Calculated properties

Pb4Zr2HfSnO12 [I4mm, tetragonal] / RPBE (remark: doubtful: it includes the strain energy of another functional's geometry) / formation enthalpy: -2.08 eV per atom
ScInN2 [C2/m, monoclinic] / PBE / formation enthalpy: -0.75 eV per atom
LaVN2F2 [Imma, orthorhombic] / PW91 / formation enthalpy: -2.31 eV per atom
MgZn2O3 [Cm, monoclinic] / SevenNet-l3i5 (machine-learned potential) / formation enthalpy: -1.84 eV per atom
orthorhombic platinum silicide / optB88-vdW (remark: doubtful: it includes the strain energy of another functional's geometry) / formation enthalpy: -0.54 eV per atom [observed: formation enthalpy -120 kJ/mol (298.15 K)]
cadmium selenate [Pmn21, orthorhombic] / LDA / formation enthalpy: -0.92 eV per atom [observed: CdSeO4 (phase not stated): formation enthalpy -151.3 kcal/mol (298 K)]
Hg3ZnSeSTe2 [Cm, monoclinic] / PET-OMAD-S (machine-learned potential) / formation enthalpy: -0.23 eV per atom
HfTiS6 [Pm, monoclinic], ultrathin sheet, 1L / LDA (remark: doubtful: it includes the strain energy of another functional's geometry) / formation enthalpy: -1.32 eV per atom
fluorite cadmium fluoride [Fm-3m, cubic] / PET-MAD-S 1.6+D3(BJ) (machine-learned potential) / formation enthalpy: -2.53 eV per atom [observed: formation enthalpy -700.4 kJ/mol, or -2.42 eV/atom (C1 (fluorite), 298.15 K)]
TaNb3Cr8 [P3m1] / MACE-MPA-0 (machine-learned potential) / formation enthalpy: -0.05 eV per atom
BiSbSeTe2 [R3m, rhombohedral] / PET-OMAD-S (machine-learned potential) (remark: doubtful: it includes the strain energy of another functional's geometry) / formation enthalpy: -0.24 eV per atom
YHfZrTi [Cm, monoclinic] / PBE / formation enthalpy: 0.13 eV per atom
PdNb2S6, ultrathin sheet / r2SCAN (remark: doubtful: it includes the strain energy of another functional's geometry) / formation enthalpy: -0.97 eV per atom
SnSi3C2Ge2 [Pm, monoclinic] / r2SCAN+rVV10 (remark: doubtful: it includes the strain energy of another functional's geometry) / formation enthalpy: 0.34 eV per atom
Al3GaB4N4As4 [P-6m2] / MACE-MPA-0+D3(BJ) (machine-learned potential) (remark: doubtful: it relaxed to a cell whose proportions differ from the given one's by over 8%) / formation enthalpy: -0.13 eV per atom
Janus SnSSe, ultrathin sheet, 1L / PET-OMAD-S (machine-learned potential) (remark: doubtful: it includes the strain energy of another functional's geometry) / formation enthalpy: -0.37 eV per atom
W3MoSe4TeS3 [Pm, monoclinic] / r2SCAN+rVV10 (remark: doubtful: it includes the strain energy of another functional's geometry) / formation enthalpy: -0.69 eV per atom
Hf2NbTaTiC5 [Imm2, orthorhombic] / PET-MAD-S 1.6 (machine-learned potential) / formation enthalpy: -0.97 eV per atom
Ag2As2S3Te3 [Cm, monoclinic] / PBEsol / formation enthalpy: 0.05 eV per atom
SnSiO4 [P21] / PBEsol / formation enthalpy: -2.11 eV per atom
TaNbW2S7O [Cm, monoclinic] / PBEsol / formation enthalpy: -0.89 eV per atom
Pt2PdNiSi4 [Pm, monoclinic] / r2SCAN (remark: doubtful: it includes the strain energy of another functional's geometry) / formation enthalpy: -0.59 eV per atom
Fe6Sn3Si2Ge [P-6m2, hexagonal] / PET-OMat-S (machine-learned potential) / formation enthalpy: -0.06 eV per atom
Hf2Sn2Se3S5 [Cm, monoclinic] / MACE-MPA-0+D3(BJ) (machine-learned potential) / formation enthalpy: -1.04 eV per atom
BiSb3Se2Te4 [R3m] / PBE+D3(BJ) / formation enthalpy: -0.19 eV per atom
Si4GeC [Pm] / WC (remark: doubtful: it includes the strain energy of another functional's geometry) / formation enthalpy: 0.36 eV per atom
In2GaAlP4 [Amm2] / PW91 (remark: doubtful: it includes the strain energy of another functional's geometry) / formation enthalpy: -0.38 eV per atom
Bi4Sb4SeS5Te6 [Pm] / PBE+D3(BJ) / formation enthalpy: -0.30 eV per atom
tantalum diselenide [P63/mmc, hexagonal], ultrathin sheet, 1L / PBE+D3(BJ) / formation enthalpy: -0.69 eV per atom
BaPb2Zr2TiO9 [P3m1] / LDA (remark: doubtful: it includes the strain energy of another functional's geometry) / formation enthalpy: -2.99 eV per atom
α-quartz SiO2 [P3221] / PBE+D3(BJ) (remark: doubtful: it includes the strain energy of another functional's geometry) / formation enthalpy: -2.76 eV per atom [observed: formation enthalpy -910.94 kJ/mol (alpha, 298 K)]
TaWSe4 [Cm, monoclinic], ultrathin sheet, 1L / PBE+D3(BJ) / formation enthalpy: -0.55 eV per atom